Calculated properties

Q: What does r²SCAN give for MnCo3 (Cmmm)?
A: The magnetic moment is 2.27 μB per atom.
Measurements on Co0.75Mn0.25 (alloy, Fm-3m) find a saturation moment per atom of 0.5 μB (magnetisation).

Task: estimate the r2SCAN+D4 result for Bi2As2O5S (P-1).
Answer: magnetic moment 0.00 μB per atom